Computed values

* Bi2Te (space group P-3m1): DFT (LDA) mean atomic volume 33.0 Å³/atom
* Tl₃Bi₃Te₂Se₄ (space group P3̄m1): hybrid DFT (HSE06) calculated direct band gap 0.50 eV
* yttrium barium copper oxide (space group Pmmm): DFT (PBEsol) enthalpy of formation -1.91 eV per atom [expt.: formation enthalpy -2660 kJ/mol (solution calorimetry)]
* SrAgP (space group P63/mmc): r²SCAN+rVV10 m_e* 0.55 m_e